According to r2SCAN shifted to the HSE06 gap, ZnTcF6 in R-3 has a refractive index perpendicular to the c axis at 589 nm of 1.63 and a nc(589 nm) of 1.64. At the r2SCAN shifted to the HSE06 gap level, Cu4MnSi2S7 in C2 shows a refractive index at 589 nm in a direction 24° from the a axis of 2.71, a nb(589 nm) of 2.72 and a RI at 589 nm (34° from the c axis) of 2.76. According to r2SCAN shifted to the HSE06 gap, RbBeH3 in P21/c has a nc(589 nm) of 1.60, a refractive index along a* (λ = 589 nm) of 1.61 and a nb(589 nm) of 1.61. At the r2SCAN+rVV10 shifted to the HSE06 gap level, FrAtCl2 in R-3m shows a refractive index perpendicular to the c axis at 589 nm of 1.79 and a nc(589 nm) of 2.40. According to r2SCAN+rVV10 shifted to the HSE06 gap, BaAgPuS3 in Cmcm has an index of refraction for a-polarized light (589 nm) of 3.15, a nb(589 nm) of 2.56 and a nc(589 nm) of 2.84. According to r2SCAN shifted to the HSE06 gap, Sr2CaBN3 in P4/mmm has a refractive index perpendicular to the c axis at 589 nm of 2.22 and a nc(589 nm) of 2.81. According to r2SCAN shifted to the HSE06 gap, Cs2Mo5O16 in C2/c has a nb(589 nm) of 2.10, a refractive index at 589 nm in a direction 6° from the a axis of 2.12 and an index of refraction at 589 nm almost perpendicular to the ab-plane of 2.15. According to r2SCAN shifted to the HSE06 gap, ZnPu2F8 in C2/m has an index of refraction at 589 nm almost perpendicular to the ab-plane of 1.56, a nb(589 nm) of 1.58 and a refractive index at 589 nm in a direction 5° from the a axis of 1.60. According to r2SCAN+U shifted to the HSE06 gap, NiInPuO6 in P-31c has a refractive index perpendicular to the c axis at 589 nm of 2.77 and a nc(589 nm) of 2.56. According to r2SCAN shifted to the HSE06 gap, KSrAsO4·8H2O in I41md has a refractive index perpendicular to the c axis at 589 nm of 1.52 and a nc(589 nm) of 1.51. According to r2SCAN+U+rVV10 shifted to the HSE06 gap, CH2CoO3 in R-3 has a refractive index perpendicular to the c axis at 589 nm of 1.62 and a nc(589 nm) of 1.68. At the r2SCAN shifted to the HSE06 gap level, Ca2InRuO6 in P21/c shows a refractive index at 589 nm in a direction 55° from the a axis of 2.40, a RI at 589 nm (23° from the c axis) of 2.43 and a principal refractive index at 589 nm (15° from b) of 2.48. At the r2SCAN shifted to the HSE06 gap level, Ag2V2O7 in C2/m shows a nb(589 nm) of 4.22, a refractive index at 589 nm in a direction 25° from the a axis of 2.31 and a RI at 589 nm (45° from the c axis) of 4.67. At the r2SCAN+U shifted to the HSE06 gap level, NiSO4 in Pnma shows an index of refraction for a-polarized light (589 nm) of 1.73, a nb(589 nm) of 1.76 and a nc(589 nm) of 1.73. In experiments on NiSO4 (Cmcm), the refractive index is 1.695 (powder, at 589 nm, least principal value, grain immersion in white light) and the refractive index is 1.723 (powder, at 589 nm, greatest principal value, grain immersion in white light). At the r2SCAN shifted to the HSE06 gap level, CsIrTaO6 in Imma shows an index of refraction for a-polarized light (589 nm) of 2.92, a nb(589 nm) of 2.61 and a nc(589 nm) of 2.77. At the r2SCAN+U shifted to the HSE06 gap level, Ti3O5(SO3) in P1 shows a refractive index at 589 nm in a direction 43° from the a axis of 2.03, a principal refractive index at 589 nm (30° from b) of 2.19 and a RI at 589 nm (41° from the c axis) of 2.23. At the r2SCAN+U+rVV10 shifted to the HSE06 gap level, MnI2·2H2O in C2/m shows a nb(589 nm) of 1.83, a refractive index at 589 nm in a direction 40° from the a axis of 1.92 and a RI at 589 nm (48° from the c axis) of 2.01. According to r2SCAN+rVV10 shifted to the HSE06 gap, Ba2MgS3 in Pnma has an index of refraction for a-polarized light (589 nm) of 2.21, a nb(589 nm) of 2.21 and a nc(589 nm) of 2.23. According to r2SCAN+U+rVV10 shifted to the HSE06 gap, Pb2WF8 in P-1 has a principal refractive index at 589 nm (47° from b) of 1.86, a principal refractive index at 589 nm (43° from b) of 1.88 and a refractive index at 589 nm in a direction 37° from the a axis of 1.90. According to r2SCAN+rVV10 shifted to the HSE06 gap, C12H12Cl2N4O4Pd in Cc has a RI at 589 nm (49° from the c axis) of 1.68, a refractive index at 589 nm in a direction 38° from the a axis of 2.03 and a nb(589 nm) of 2.16. According to r2SCAN shifted to the HSE06 gap, Ag3AsSe3 in R3c has a refractive index perpendicular to the c axis at 589 nm of 3.61 and a nc(589 nm) of 3.17. At the r2SCAN+rVV10 shifted to the HSE06 gap level, Ba2CrSe4 in Pnma shows an index of refraction for a-polarized light (589 nm) of 2.52, a nb(589 nm) of 2.36 and a nc(589 nm) of 2.57. According to r2SCAN shifted to the HSE06 gap, BiCuNiSe3 in P212121 has an index of refraction for a-polarized light (589 nm) of 4.22, a nb(589 nm) of 4.63 and a nc(589 nm) of 4.71. At the r2SCAN+rVV10 shifted to the HSE06 gap level, MnInSn2S5 in P21 shows a RI at 589 nm (17° from the c axis) of 3.15, a refractive index at 589 nm in a direction 11° from the a axis of 3.23 and a nb(589 nm) of 3.26. At the r2SCAN+U shifted to the HSE06 gap level, Na3CoSc3O8 in R-3m shows a refractive index perpendicular to the c axis at 589 nm of 2.15 and a nc(589 nm) of 1.91. At the r2SCAN+U shifted to the HSE06 gap level, MnF4 in I41/a shows a refractive index perpendicular to the c axis at 589 nm of 1.76 and a nc(589 nm) of 1.75. According to r2SCAN+rVV10 shifted to the HSE06 gap, Rb2Mn3Se4 in Ibam has an index of refraction for a-polarized light (589 nm) of 2.31, a nb(589 nm) of 2.31 and a nc(589 nm) of 2.24. According to r2SCAN+rVV10 shifted to the HSE06 gap, Cs2RbTaPo4 in I-42m has a refractive index perpendicular to the c axis at 589 nm of 2.90 and a nc(589 nm) of 2.94. At the r2SCAN+rVV10 shifted to the HSE06 gap level, C9H21P in P-1 shows a refractive index at 589 nm in a direction 29° from the a axis of 1.63, a principal refractive index at 589 nm (13° from b) of 1.66 and a RI at 589 nm (31° from the c axis) of 1.66. According to r2SCAN shifted to the HSE06 gap, KIn3S5 in C2/m has a refractive index at 589 nm in a direction 46° from the a axis of 2.58, a nb(589 nm) of 2.62 and a RI at 589 nm (13° from the c axis) of 2.64. According to r2SCAN+U+rVV10 shifted to the HSE06 gap, MoI3 in P63/mcm has a refractive index perpendicular to the c axis at 589 nm of 2.44 and a nc(589 nm) of 2.61. At the r2SCAN shifted to the HSE06 gap level, Ra2Mg(BO3)2 in R-3m shows a refractive index perpendicular to the c axis at 589 nm of 1.84 and a nc(589 nm) of 1.77.